Task: estimate the r2SCAN result for Al₂GaTa [I4/mmm].
Answer: bulk modulus B 145 GPa

Q: What does r2SCAN+U+rVV10 give for Ni5Mo2TeO14 [R3]?
A: The bulk modulus B is 78 GPa.

Q: What does r2SCAN give for Ba6Y6RhPd24Zn8 [Amm2]?
A: The bulk modulus B is 81 GPa.

Task: estimate the r2SCAN result for C₁₅Hf₈Sc₄Ta₄ [P2/c].
Answer: bulk modulus B 221 GPa

Q: What does r2SCAN give for LaN₅TaTi₃ [Pmmn]?
A: The bulk modulus B is 243 GPa.

Task: estimate the r2SCAN result for AgHg2BS4 [Pmn21].
Answer: bulk modulus B 67 GPa

Task: estimate the r2SCAN result for Ca₂Li₄MgN₆Si₂ [C2/m].
Answer: bulk modulus B 109 GPa

Task: estimate the r2SCAN+D4 result for BiTa₃Te₅ [Cm].
Answer: bulk modulus B 38 GPa

Q: What does r2SCAN give for Ni3Sn [P63/mmc]?
A: The bulk modulus B is 187 GPa.

Q: What does r2SCAN give for α-SrSiO3 [C2/c]?
A: The bulk modulus B is 80 GPa.
As measured, SrSiO3 (Pm-3m) has a bulk modulus of 211 GPa (diamond-anvil cell P-V data).

Q: What does r2SCAN give for Co₄Si₉Th₇ [P6̄]?
A: The bulk modulus B is 120 GPa.

Task: estimate the r2SCAN result for Cs11Sb3O13 [P-1].
Answer: bulk modulus B 24 GPa

Q: What does r2SCAN give for BiO₆Y₃ [R3̄]?
A: The bulk modulus B is 141 GPa.

Task: estimate the r2SCAN+rVV10 result for Be₂HN₂O₂Re [Pmn2₁].
Answer: bulk modulus B 202 GPa

Task: estimate the r2SCAN result for C₁₀CaThY₆ [Pm].
Answer: bulk modulus B 98 GPa

Task: estimate the r2SCAN result for C₅HfW₄ [P6₃/mmc].
Answer: bulk modulus B 367 GPa